Calculated properties

Calculations on CsRb2At3 (space group P-3m1) ((0001)-plane biaxial strain: +0.5%) with DFT-r2SCAN yield a static dielectric constant of 5.1.

With r2SCAN+SOC, we obtain for Ge2Si5C (space group Amm2) a density of states within about 0.4 eV of the Fermi level of 0.072 states/eV per atom.

With HSE06+D3, we obtain for carbon dioxide phase I a lowest optical phonon at the zone centre (negative if imaginary) of 58.56 cm⁻¹.

With MACE-MPA-0 (machine-learned potential), we obtain for ScCu5 (space group F-43m) a lowest optical phonon at the zone centre (negative if imaginary) of 83.77 cm⁻¹.

Calculations on ScPOTeSe2 (space group P1) with DD-RSH-CAM yield a computed smallest direct gap of 2.127 eV.

Calculations on ZnCuTeF (space group P4/nmm) with DFT-HSE06 yield a density of states within about 0.2 eV of the Fermi level of 0.203 states/eV per atom.

Calculations on AlBN2 (space group R3m) (uniaxial strain ∥ [0001]: +0.8%) with DFT-r2SCAN yield a mean transverse strain of -0.122 %.

With DFT-r2SCAN, we obtain for Pd9Al2In (space group Immm) a volume of 15.0 Å³ per atom.

With DFT-HSE06, we obtain for dimolybdenum nitride (space group P63/mmc) a computed band gap of 0.00 eV. In the lab, Mo2N (phase not stated) shows a band gap of 0 eV (a metal, no gap).

With DFT-PBEsol, we obtain for Ga2Se3 (space group I41md) (+2.4% biaxial strain in the (001) plane) an energy relative to the unstrained cell of 6.740 meV/atom and a mean in-plane stress, positive in tension of 1.560 GPa.

With DFT-HSE06, we obtain for PtSi4C4Sn (space group P3m1) (+1.5% biaxial strain in (11-20), no Poisson relaxation) a density of states within about 0.2 eV of the Fermi level of 0.131 states/eV per atom, an energy relative to the unstrained cell of 8.283 meV/atom and a mean in-plane stress, positive in tension of 6.572 GPa.

With PET-OMAD-S (machine-learned potential), we obtain for Hg4SeTe3 (space group I-42m) an elastic constant C44 of 18.65 GPa, a Poisson's ratio (Hill average) of 0.372, a longitudinal speed of sound in a polycrystal of 2.714 km/s, a transverse speed of sound in a polycrystal of 1.227 km/s and an elastic Debye temperature of 128.2 K.

Calculations on Ti4Ta4SiGe3 (space group Amm2) ((100)-plane biaxial strain: -2.4%) with DFT-HSE06 yield a computed band gap of 0.00 eV.

Calculations on SrCaZrPbO6 (space group R3) (+1.6% uniaxial deformation along [1-100], cell otherwise fixed) with evGW0@PBEsol yield a computed smallest direct gap of 3.769 eV.

Calculations on Ba2AlTaO6 (space group Fm-3m) with DFT-PBEsol yield a shear modulus (Hill average) of 104.6 GPa, a Young's modulus (Hill average) of 261.8 GPa, a Poisson's ratio (Hill average) of 0.252, a longitudinal speed of sound in a polycrystal of 6.404 km/s and a transverse speed of sound in a polycrystal of 3.690 km/s.

Calculations on Fe5Ge (space group Cmmm) with DFT-PBEsol (remark: doubtful: it relaxed to a cell whose proportions differ from the given one's by over 8%) yield a bulk modulus of 186 GPa.

Calculations on rhodium(III) bromide (space group C2/m) (under an applied pressure of 1 GPa) with HSE06+D3 (remark: without LO-TO splitting) yield a highest zone-center phonon frequency of 274 cm⁻¹.

With PBEsol+D3(BJ), we obtain for trigonal Se (space group P3121) (remark: doubtful: it relaxed to a cell whose proportions differ from the given one's by over 8%) a volume of 22.3 Å³ per atom. In experiments on it, the volume is 27.26 Å³/atom (diffraction).

With MACE-MPA-0 (machine-learned potential), we obtain for RbScC2S6 (space group R-3) (remark: doubtful: it relaxed to a cell whose proportions differ from the given one's by over 8%) an elastic constant C44 of 6.63 GPa, a highest zone-centre vibration of the computed cell of 822.8 cm⁻¹, a Poisson's ratio (Hill average) of 0.378, a longitudinal speed of sound in a polycrystal of 3.922 km/s, a transverse speed of sound in a polycrystal of 1.735 km/s and an elastic Debye temperature of 200.5 K.

Calculations on Pt5Se6Te4 (space group P3m1) (+1.5% uniaxial strain along [11-20]) with r2SCAN+D3(BJ) (remark: without LO-TO splitting) yield a highest zone-center phonon frequency of 208 cm⁻¹.

Calculations on magnesium hexafluorostannate (space group Fm-3m) with DFT-PBEsol yield a volume of 15.5 Å³ per atom.

Calculations on Y3SnSb4 (space group Pm-3m) with AM05 yield a density of states within about 0.4 eV of the Fermi level of 0.343 states/eV per atom.

Calculations on LaYGaZn (space group F-43m) with HSE12 yield a volume of 25.0 Å³ per atom.

Calculations on Zr4C2SbTe (space group P-6m2) with PET-OMat-S (machine-learned potential) yield a bulk modulus of 132 GPa.